Computed values

crystal & symmetry & functional & remark & result & lab value \\
\hline
MnFr₂F₆ & Fm3̄m & r²SCAN+U & - & average volume per atom 21 Å^3/atom & - \\
Sr2AlUS6 & P21/c & r2SCAN & - & density of states effective mass for electrons 3.0 m_e; 300 K effective density of conduction-band states N_C 1.3e+20 cm⁻³; CB1–CB2 separation within the CBM spin channel 0.08 eV; m*_DOS,h 23 m_e; N_v at 300 K 2.8e+21 cm⁻³; VB1–VB2 splitting in the spin channel of the VBM 0.34 eV & - \\
silicon dichloride & C2/c & r²SCAN+rVV10 shifted to the HSE06 gap & - & static index of refraction (electronic only) 1.78; ion-clamped dielectric constant 3.15; refractive index at a wavelength of 589 nm 1.81; long-wavelength birefringence 0.029; optical anisotropy Δn (589 nm) 0.023; constringence 28 & - \\
ScTaIr2 & Pm & r2SCAN & - & bare plasma frequency ω_pl 4.60 eV; Fermi velocity v_F (rms) 5.21 ×10⁵ m/s; resistivity–mean free path product (ρλ) 12.7 ×10⁻¹⁶ Ω m²; lowest free-carrier plasma energy 3.92 eV; plasma frequency along the direction where it is highest 4.98 eV; ρ × λ (best axis) 11.1 ×10⁻¹⁶ Ω m² & - \\
YSn3 & Amm2 & r2SCAN & - & formation energy per atom -0.4 eV per atom & YSn3 (Pm-3m): formation enthalpy = -209.2 kJ/mol (calorimetry) \\
Ga₇AgCa₂ & P4mm & r2SCAN & - & Ag-site V_zz -8.07 ×10²¹ V/m²; η_Q(Ag) 0.00 & - \\
TlLaSiSe4 & P21 & r²SCAN+rVV10 & - & Si-site V_zz -0.97 ×10²¹ V/m²; η_Q(Si) 0.51 & - \\
Co(HSeO₃)₂·2H₂O & P2₁/c & r²SCAN+U+rVV10 & - & cobalt site moment 2.62 μ_B & - \\
C₂H₄Cl₂HgN₄ & P2₁/c & r²SCAN+rVV10 & - & E above hull 272 meV/atom; cohesive energy per atom 3.82 eV per atom; ρ_calc 3.37 g/cm3; formation enthalpy with spin-orbit coupling -0.177 eV per atom & - \\
ZnAu₄Ag₅ & P1̄ & r2SCAN & - & bare plasma frequency ω_pl 7.55 eV; Fermi velocity v_F (rms) 11.9 ×10⁵ m/s; resistivity–mean free path product (ρλ) 10.6 ×10⁻¹⁶ Ω m²; lowest free-carrier plasma energy 6.95 eV; plasma frequency along the direction where it is highest 7.97 eV; ρ × λ (best axis) 9.66 ×10⁻¹⁶ Ω m² & - \\
Pt₂Ca₃As₄ & C2/m & r2SCAN & - & worst-axis ρ_0λ 75.9 ×10⁻¹⁶ Ω m² & - \\
GaNb₆Ge & Pm3̄ & r2SCAN & metallic, and in good metals electrons carry most of the heat & Pugh's ductility index (B/G) 3.23; longitudinal elastic wave velocity (v_l) 5.46 km s⁻¹; transverse speed of sound 2.56 km s⁻¹; mean sound velocity v_m 2.88 km s⁻¹; T_D 332 K; theoretical minimum κ_L 0.89 W/(m K) & - \\